Calculations on tetragonal ordered AlAs0.5P0.5 (P-4m2) (ε_[001] = +1.5%, uniaxial) with GLLB-SC yield a theoretical bandgap energy of 2.11 eV.

Calculations on orthorhombic HgLiO4P (Pnma) with PBE0@PBE yield a theoretical bandgap energy of 4.08 eV.

Calculations on TiSi2O6 (C222) with r²SCAN yield a theoretical bandgap energy of 4.67 eV.

With r2SCAN+rVV10, we obtain for W2Co2CuAl3 (Pmmm) (+0.75% biaxial strain in the (100) plane) a theoretical bandgap energy of 0.00 eV.

With LAK, we obtain for monoclinic InO6Sc3 (Cm) a theoretical bandgap energy of 4.25 eV.

With revPBE, we obtain for trigonal CNNbTa (P3m1) (-3.6% equibiaxial strain in (10-10)) a theoretical bandgap energy of 0.00 eV.

With WC, we obtain for cubic perovskite O3PbZr a theoretical bandgap energy of 2.24 eV.

Calculations on rhombohedral FeGaLa2O6 (R-3) with r²SCAN yield a theoretical bandgap energy of 1.44 eV.

Calculations on trigonal ordered WS0.25Se1.75 (P3m1) (+2.4% equibiaxial strain in (0001)) with PBE yield a theoretical bandgap energy of 0.44 eV.

Calculations on tetragonal rutile O2Sn (ε_[100] = -0.75%, uniaxial) with HSE06 yield a theoretical bandgap energy of 2.85 eV. Experiment gives unstrained O2Sn (P42/mnm) a band gap of 3.6 eV (bulk).

Calculations on rhombohedral ordered Cd0.5Zn0.5Te (R3m) (ε_biax = -3.6% in the (0001) plane, all other strains zero) with HSE06@PBE yield a theoretical bandgap energy of 1.50 eV.

With PBE, we obtain for monoclinic ordered K0.5Li0.5Ta0.5Nb0.5O3 (C2) (keeping the LiAgTaNbO6 lattice) a theoretical bandgap energy of 3.77 eV.

Calculations on monoclinic InN6Sc2Y3 (P2/m) with PW91 yield a theoretical bandgap energy of 0.57 eV.

Calculations on CuAu-ordered Al0.5Ga0.5As (ε_[100] = -1%, uniaxial) with PBEsol+D3(BJ)+SOC yield a theoretical bandgap energy of 0.96 eV.

Calculations on rhombohedral GaInO4Zn (R3m) (-0.75% equibiaxial strain in (0001)) with r²SCAN yield a theoretical bandgap energy of 1.59 eV. In the lab, unstrained GaInO4Zn (R-3m) shows a band gap of 3.5 eV (single crystal).

Calculations on monoclinic Br4CuGa (P2/m) (keeping the CuGaCl4 lattice) with HSE06 (remark: doubtful: the step to a band edge, which was taken from another method's bands, may not hold here) yield a theoretical bandgap energy of 1.26 eV.

Calculations on MgCd2Zn3O6 (P3m1) with HSE06 yield a theoretical bandgap energy of 1.65 eV.

With r²SCAN, we obtain for Cd3SeTe2 (I-4m2) a theoretical bandgap energy of 1.06 eV.

With PBE, we obtain for monoclinic In6Sn (C2/m) (-0.75% equibiaxial strain in (001)) a theoretical bandgap energy of 0.00 eV.

Calculations on monoclinic CaCdO6Zn4 (Cm) with HSE06 yield a theoretical bandgap energy of 2.38 eV.

Calculations on trigonal ordered In0.25Ga0.75Te (P3m1) (+0.8% equibiaxial strain in (0001)) with LDA yield a theoretical bandgap energy of 0.00 eV.

Calculations on cubic O3W (Pm-3m) (+3% strain along [111], no Poisson relaxation) with GW (G0W0@PBE) yield a theoretical bandgap energy of 0.79 eV. Experimentally, unstrained O3W (monoclinic, P21/c) has a band gap of 2.79 eV (powder, sheet-like crystals with predominant {002} facets).

With r²SCAN, we obtain for Sn2CSe6 (C222) (remark: doubtful: so small a gap may close between the k-points) a theoretical bandgap energy of 0.04 eV.

With AM05, we obtain for CoNiAl2 (Pmm2) (+1% uniaxial strain along [001]) a theoretical bandgap energy of 0.00 eV.

Calculations on double perovskite Ba2NbO6Sc with PBEsol yield a theoretical bandgap energy of 2.73 eV.

Calculations on trigonal Al3As2P (P3m1) (pressurized to 4 GPa) with PBE+D3(BJ) yield a theoretical bandgap energy of 1.27 eV.

Calculations on trigonal ordered In0.5Ga0.5Se (P3m1) with HSE06@PBE yield a theoretical bandgap energy of 1.15 eV.

Calculations on B2 AlNi (Pm-3m) (+0.5% equibiaxial strain in (001)) with revPBE yield a theoretical bandgap energy of 0.00 eV. In the lab, unstrained AlNi (CsCl structure, Pm-3m) shows a band gap of 0 eV (metallic, no gap).

Calculations on L12 Ni3Pt (Pm-3m) with LDA (VWN) yield a theoretical bandgap energy of 0.00 eV.

Calculations on tetragonal F5Nb (I4/m) (keeping the BiF5 lattice) with GW (G0W0@PBEsol) yield a theoretical bandgap energy of 8.28 eV.

With LDA (VWN), we obtain for 4H-Au a theoretical bandgap energy of 0.00 eV. As measured, Au (Fm-3m) has a band gap of 0 eV (a metal, no gap).

With HSE06@PBE, we obtain for monoclinic CGeO4 (C2) a theoretical bandgap energy of 4.44 eV.